Computed values

AgAlS2O8 (C2/m, No. 12) by r2SCAN -> density 3.772 g/cm³, mean distance to the nearest neighbour 1.576 Å, lattice constant a 7.908 Å, lattice constant b 5.039 Å, lattice constant c 7.225 Å, β of the conventional cell 90.92 °
beryllium manganese sulfide BeMnS2 (I-42d, No. 122) by r2SCAN -> density 3.027 g/cm³, mean distance to the nearest neighbour 2.193 Å, lattice constant a 5.293 Å, lattice constant c 10.03 Å, mean distance from the S site to its 4 nearest neighbours 2.260 Å
mercury magnesium sulfide HgMgS2 (R3m, No. 160) by PBEsol -> density 5.008 g/cm³, mean distance to the nearest neighbour 2.474 Å, lattice constant a 4.097 Å, lattice constant c 19.78 Å, mean distance from the Mg site to its 4 nearest neighbours 2.460 Å
calcium cobalt nitride Ca2Co2N3 (C2/m, No. 12) by PBEsol -> density 4.683 g/cm³, mean distance to the nearest neighbour 2.005 Å, lattice constant a 9.870 Å, lattice constant b 3.313 Å, lattice constant c 5.451 Å, β of the conventional cell 107.2 °
PdTe (P63mc) by r2SCAN -> density 7.389 g/cm³, mean distance to the nearest neighbour 2.594 Å, lattice constant a 3.968 Å, lattice constant c 7.714 Å, shortest distance from Pd to another atom 2.594 Å [experiment: PdTe (kotulskite, nickeline type, P63/mmc): density 9.18 g/cm³]
P3Se2S2 (C2/m, No. 12) by r2SCAN -> density 3.299 g/cm³, mean distance to the nearest neighbour 2.283 Å, lattice constant a 14.66 Å, lattice constant b 3.489 Å, lattice constant c 6.455 Å, β of the conventional cell 106.1 °
TaTiW2 intermetallic (Fm-3m, No. 225) by r2SCAN -> density 15.07 g/cm³, mean distance to the nearest neighbour 2.774 Å, lattice constant a 6.406 Å, mean distance from the Ti site to its 8 nearest neighbours 2.774 Å
chromium iron selenide CrFe3Se4 (P-43m, No. 215) by PBEsol (remark: doubtful) -> density 5.619 g/cm³, mean distance to the nearest neighbour 2.351 Å, lattice constant a 5.409 Å, mean distance from the Se site to its 4 nearest neighbours 2.353 Å
CsAgF3 (I4/mcm) by PBEsol -> density 5.768 g/cm³, mean distance to the nearest neighbour 2.314 Å, lattice constant a 6.283 Å, lattice constant c 8.688 Å, mean distance from the Cs site to its 12 nearest neighbours 3.120 Å [experiment: a = 6.489, c = 8.52 Å (powder, X-ray diffraction)]
Pb8Si7C (R3m) by r2SCAN -> density 6.818 g/cm³, mean distance to the nearest neighbour 2.545 Å, lattice constant a 4.273 Å, lattice constant c 86.24 Å, mean distance from the Pb site to its first shell of neighbours 2.716 Å
yttrium manganese iridium arsenide Y2MnIr4As3 (P-4m2, No. 115) by PBEsol (remark: not the ground state) -> density 11.95 g/cm³, mean distance to the nearest neighbour 2.549 Å, lattice constant a 4.091 Å, lattice constant c 10.18 Å, mean distance from the Y site to its 16 nearest neighbours 3.195 Å
In2IBr (C2/m) by rev-vdW-DF2 -> density 4.566 g/cm³, mean distance to the nearest neighbour 2.861 Å, lattice constant a 10.85 Å, lattice constant b 5.508 Å, lattice constant c 11.47 Å, β of the conventional cell 112.2 °
Mn4Fe8NiPt intermetallic (C2, No. 5) by PBEsol (remark: doubtful) -> density 10.11 g/cm³, mean distance to the nearest neighbour 2.416 Å, lattice constant a 4.303 Å, lattice constant b 17.42 Å, lattice constant c 4.303 Å, β of the conventional cell 110.4 °
NbS (P4/nmm) by r2SCAN -> density 6.513 g/cm³, mean distance to the nearest neighbour 2.524 Å, lattice constant a 3.389 Å, lattice constant c 5.548 Å, mean distance from the S site to its 4 nearest neighbours 2.524 Å
CeLi2Au3 intermetallic (P4/mmm, No. 123) by PBEsol -> density 12.08 g/cm³, mean distance to the nearest neighbour 2.751 Å, lattice constant a 3.209 Å, lattice constant c 9.943 Å, mean distance from the Ce site to its 14 nearest neighbours 3.193 Å
zirconium cobalt lead silicide ZrCo6Pb4Si2 (P-6m2, No. 187) by PBEsol -> density 11.17 g/cm³, mean distance to the nearest neighbour 2.580 Å, lattice constant a 5.239 Å, lattice constant c 8.316 Å, mean distance from the Pb site to its first shell of neighbours 2.666 Å